First-principles data

Formula  Symmetry  Case  expt.  Theory  Remark  Result
Sc₂TiVO₆  R3, No. 146  -  -  r2SCAN+U  -  average on-site harmonic force constant for scandium 239 N/m; average on-site harmonic force constant for titanium 333 N/m; average on-site harmonic force constant for vanadium 231 N/m; average on-site harmonic force constant for oxygen 193 N/m
CaGa₂As₂  R3̄m, No. 166  -  -  HSE06 with spin–orbit coupling  -  intrinsic carrier concentration at 300 K 2.5e+15 cm⁻³; intrinsic carrier concentration at 600 K 3.1e+17 cm⁻³; intrinsic carrier concentration at 900 K 2.3e+18 cm⁻³
Ba2MgSi2O7  C2/c  holes  -  HSE06 with spin–orbit coupling  -  absolute Seebeck coefficient S(T = 600 K) at doping level N = 1e+18 cm⁻³ 779 uV/K; absolute Seebeck coefficient S(T = 600 K) at doping level N = 1e+19 cm⁻³ 580 uV/K; absolute Seebeck coefficient S(T = 600 K) at doping level N = 1e+20 cm⁻³ 382 uV/K; absolute Seebeck coefficient S(T = 600 K) at doping level N = 1e+21 cm⁻³ 190 uV/K
Cs₂PtH₆  Fm3̄m, No. 225  electrons  -  HSE06 with spin–orbit coupling  -  absolute Seebeck coefficient S(T = 600 K) at doping level N = 1e+18 cm⁻³ -690 uV/K; absolute Seebeck coefficient S(T = 600 K) at doping level N = 1e+19 cm⁻³ -492 uV/K; absolute Seebeck coefficient S(T = 600 K) at doping level N = 1e+20 cm⁻³ -296 uV/K; absolute Seebeck coefficient S(T = 600 K) at doping level N = 1e+21 cm⁻³ -117 uV/K
Tl₂AlF₅  Cmcm, No. 63  -  volume = 19.32 Å³/atom (diffraction)  r²SCAN  -  V/N 18.2 A^3/atom
SrErCuS3  Cmcm  -  -  r2SCAN with spin–orbit coupling  -  intrinsic carrier concentration at 900 K 7.1e+15 cm⁻³
Bi3SbTe6  R-3m  holes  -  r2SCAN with spin–orbit coupling  The undoped crystal's own electrons and holes change the coefficient by 10 μV/K or more up to 10¹⁹ per cm³ at 300 K, up to 10²⁰ at 600 K and up to 10²⁰ at 900 K, and the second set's often at heavier doping and lower temperature too. Those values hang on the gap, and on giving electrons and holes the same relaxation time. r2SCAN usually makes a gap too narrow. HSE06 gives these bands a gap of 0.12 eV  absolute Seebeck coefficient S(T = 600 K) at doping level N = 1e+18 cm⁻³ 36 uV/K; absolute Seebeck coefficient S(T = 600 K) at doping level N = 1e+19 cm⁻³ 90 uV/K; absolute Seebeck coefficient S(T = 600 K) at doping level N = 1e+20 cm⁻³ 174 uV/K; absolute Seebeck coefficient S(T = 600 K) at doping level N = 1e+21 cm⁻³ 63 uV/K
TeSe₂  P3̄m1, No. 164  holes  -  HSE06 with spin–orbit coupling  -  absolute Seebeck coefficient S(T = 900 K) at doping level N = 1e+18 cm⁻³ 10 uV/K; absolute Seebeck coefficient S(T = 900 K) at doping level N = 1e+19 cm⁻³ 106 uV/K; absolute Seebeck coefficient S(T = 900 K) at doping level N = 1e+20 cm⁻³ 311 uV/K; absolute Seebeck coefficient S(T = 900 K) at doping level N = 1e+21 cm⁻³ 168 uV/K
CaMgGe  Pnma  -  -  r²SCAN  -  average on-site harmonic force constant for calcium 65 N/m; average on-site harmonic force constant for magnesium 75 N/m; average on-site harmonic force constant for germanium 85 N/m
Ca₂ZrO₄  Pbam, No. 55  electrons  -  HSE06 with spin–orbit coupling  -  maximum PF/τ at 300 K 5.8 ×10¹⁰ W/(m K² s); maximum PF/τ at 600 K 18 ×10¹⁰ W/(m K² s); maximum PF/τ at 900 K 29 ×10¹⁰ W/(m K² s)
RbNdTe₄  P4/nbm, No. 125  -  -  r2SCAN+rVV10  -  single-axis rms displacement u_rms (Rb, 298 K) 0.156 Å; single-axis rms displacement u_rms (Nd, 298 K) 0.112 Å; single-axis rms displacement u_rms (Te, 298 K) 0.122 Å
In₂S₅  Cc, No. 9  -  -  r²SCAN  -  n for E ∥ (θ = 88° from z, φ = 180° from x) 2.462; refractive index for light polarized along the b axis 2.553; n for E ∥ (θ = 2° from z, φ = 0° from x) 2.664